First-principles data

Co$_{2}$NbSi$_{2}$ in I4/mmm | r2SCAN meta-GGA | resistivity times mean free path, ρλ (along c) 8.023 10⁻¹⁶ Ω m²
1T-PtS2 in P-3m1 | HSE06+D3 | calculated smallest direct gap 1.708 eV
LiMgIrSn in F$\bar{4}$3m | DFT (PBEsol) | phonon-limited resistivity at 300 K 10.0 μΩ cm
HfMo$_{4}$Se$_{9}$Te in P3m1 | r2SCAN+rVV10 | lowest optical phonon at the zone centre (negative if imaginary) 14.27 cm⁻¹
GaAl$_{7}$P$_{8}$ in P3m1 | r2SCAN0 | calculated smallest direct gap 3.789 eV
WHf2S5Te in P3m1 | HSE06+D3(BJ) | volume 20.0 Å³/atom
CaAu$_{5}$ in F$\bar{4}$3m | HSE06 hybrid DFT | volume 19.9 Å³/atom
V$_{6}$NiPt in Pm$\bar{3}$ | HSE06 hybrid DFT | calculated band gap 0.00 eV
Pd$_{2}$Au in Immm | HSE12s | calculated band gap 0.00 eV
In$_{3}$Al$_{2}$N$_{5}$ in I$\bar{4}$m2 | DFT (PBEsol) | lowest optical phonon at the zone centre (negative if imaginary) 85.60 cm⁻¹
NiSn in P6$_{3}$/mmc | BLYP | volume 18.7 Å³/atom; vs observed: volume = 18.18 Å³/atom (diffraction)
cubic perovskite SrFeO3 in Pm-3m | r2SCAN+SOC | density of states within about 0.4 eV of the Fermi level 0.171 states/eV per atom | largest spin moment on one atom 3.366 μB | largest orbital moment on one atom, in size 0.014 μB; vs observed: ordered moment = 2.96 μB (for Fe, at 2 K, by neutron diffraction, on a single crystal)
HfWGa in Imma | PET-MAD-S 1.6 (machine-learned potential) | bulk modulus 150 GPa
Na2SrGeBr6 in R3 | TPSSh | volume 32.2 Å³/atom
In$_{3}$Ga$_{2}$P$_{4}$As in Imm2, (001) in-plane biaxial strain of -1.5% | r2SCAN meta-GGA | volume 23.6 Å³/atom
Ge$_{4}$Sn$_{2}$S$_{4}$TeSe in Cm | DFT (PBEsol) | volume 22.4 Å³/atom